Simulation summary

Compound & Symmetry & System & Method & Remark & Result & experiment \\
\hline
Li2CdMn3O8 & R-3m, #166 & +3% (11-20) biaxial strain & HSE03 & - & calculated band gap 2.62 eV & - \\
TaSiC2 & R3m, #160 & - & MS2 & - & density of states within about 0.2 eV of the Fermi level 0.379 states/eV per atom; mean Fermi velocity 3.687 10⁵ m/s & - \\
PbZnSiS4 & R3m, #160 & -1.5% (0001) biaxial strain & PBEsol & - & density of states within about 0.2 eV of the Fermi level 0.231 states/eV per atom & - \\
InGaO3 & Cm, #8 & +0.8% [001] uniaxial strain & r2SCAN & - & electron effective mass 0.21 m_e & - \\
PtAl3 & Cmmm & - & EAM (force field) & doubtful: it relaxed to a cell whose proportions differ from the given one's by over 8% & volume 15.4 Å³/atom & - \\
ordered GaP0.5As0.5 & R3m, #160 & - & PBE+D3 & - & volume 21.8 Å³/atom & - \\
CoPd3Ni2 & Amm2 & +2% biaxial strain in the (001) plane & PBEsol & - & lattice constant a 4.383 Å; lattice constant b 2.697 Å; lattice constant c 13.21 Å; density 10.54 g/cm³; mean distance to the nearest neighbour 2.521 Å; shortest distance from Pd to its first shell of neighbours 2.510 Å & - \\
ordered Sn0.25Ge0.125Si0.625 & Cm, #8 & - & PET-MAD-S 1.6 (machine-learned potential) & without LO-TO splitting & highest zone-center phonon 450 cm-1 & - \\
La2RuAlO6 & Fm-3m, #225 & - & r2SCAN & - & volume 11.6 Å³/atom & - \\
SnPb3Se2Te2 & Pm, #6 & - & rev-vdW-DF2 & - & mean distance from the Pb site to its 3 nearest neighbours 3.109 Å & - \\
Ba3Zr2HfO9 & P4/mmm, #123 & - & SevenNet-0 (machine-learned potential) & - & volume 15.2 Å³/atom & - \\
SnO2 & P6222, #180 & - & HSE06@PBE & - & calculated band gap 3.67 eV & SnO2 (P42/mnm): band gap = 3.7 eV (n-type) \\
ordered InP0.5As0.5 & P-4m2, #115 & - & revTPSS & doubtful: the gap is so narrow that the bands may be inverted & electron effective mass 0.02 m_e & - \\
Sb & P63/mmc & - & rev-vdW-DF2 & doubtful & energy relative to the R-3m structure 199.8 meV/atom & - \\
ordered Ge0.1Si0.9 & I-4, #82 & -0.8% (001) biaxial strain & PBEsol & - & lattice constant a 8.553 Å; lattice constant c 5.487 Å; density 2.692 g/cm³; mean distance to the nearest neighbour 2.348 Å; shortest distance from Si to its first shell of neighbours 2.343 Å; longest distance from Si to its first shell of neighbours 2.388 Å & - \\
K3As & Fm-3m, #225 & - & PBEsol & - & volume 32.4 Å³/atom & K3As (P63/mmc): volume = 36.99 Å³/atom (diffraction) \\
In4Al2N3Sb3 & Cm, #8 & - & SevenNet-l3i5 (machine-learned potential) & - & formation energy 0.00 eV/atom & - \\
beta-HgS & F-43m & on the lattice of CdS & Stillinger-Weber (force field) & - & shear modulus (Hill average) 24.27 GPa; Young's modulus (Hill average) 65.37 GPa; elastic constant C11 95.42 GPa; elastic constant C12 59.08 GPa; elastic constant C44 29.45 GPa; Poisson's ratio (Hill average) 0.347 & unstrained HgS (cubic, F-43m): C12 = 62.2 GPa; unstrained HgS (β, F-43m): C11 = 81.3 GPa (300 K), C44 = 26.4 GPa (300 K) \\
ordered MnHf0.5Ti0.5O3 & R3, #146 & - & PBEsol & - & largest spin moment on one atom 4.493 μB & - \\
cubic PbHfO3 & Pm-3m & - & LAK & - & Poisson's ratio (Hill average) 0.272; longitudinal speed of sound in a polycrystal 5.486 km/s; transverse speed of sound in a polycrystal 3.070 km/s; elastic Debye temperature 419.6 K & - \\
In2Ga3N2As3 & Imm2, #44 & +0.5% [100] uniaxial strain & r2SCAN+D3(BJ) & - & volume 19.3 Å³/atom & - \\
FeCoB2 & Amm2 & +3% shear strain between [001] and [100] & PET-OMat-S (machine-learned potential) & - & energy relative to the unstrained cell 4.207 meV/atom; shear stress 5.712 GPa & - \\
MnFe2Co3 & P4/mmm, #123 & - & PET-OMat-S (machine-learned potential) & - & shear modulus (Hill average) 75.11 GPa; Young's modulus (Hill average) 190.5 GPa; elastic constant C11 277.4 GPa; elastic constant C12 27.58 GPa; elastic constant C13 108.6 GPa; elastic constant C33 187.8 GPa & - \\
PbZr3C2Ge2 & Cmm2, #35 & - & PBE & - & formation energy 0.13 eV/atom & - \\
Zr3Sn3N8 & R3, #146 & - & PBE & - & calculated band gap 1.01 eV & - \\
ordered W0.5Mo0.5S1.5Se0.5 & P3m1, #156 & +1% (0001) biaxial strain & GFN1-xTB (tight binding) & - & volume 18.0 Å³/atom & - \\
B1 CdO & - & - & PBE & - & volume 13.7 Å³/atom & volume = 12.95 Å³/atom (diffraction) \\
LiAgB2 & P-6m2, #187 & P = 6 GPa & RPBE+D3 & - & calculated band gap 0.00 eV & - \\
ordered SnS0.5Se1.5 & P-3m1, #164 & +1% [1-100] uniaxial strain & MACE-MPA-0+D3(BJ) (machine-learned potential) & - & energy relative to the unstrained cell 0.646 meV/atom; uniaxial stress, positive in tension 0.821 GPa & - \\
WMo3Te8 & Pmm2 & - & HSE06@PBE & - & calculated band gap 1.12 eV & - \\
ordered Sn0.75Si0.25 & P-4m2, #115 & - & PBEsol & - & volume 30.7 Å³/atom & - \\
ordered Cd0.5Hg0.5Te & P-6m2, #187 & input structure in space group P-6m2 & r2SCAN & - & formation energy -0.23 eV/atom & - \\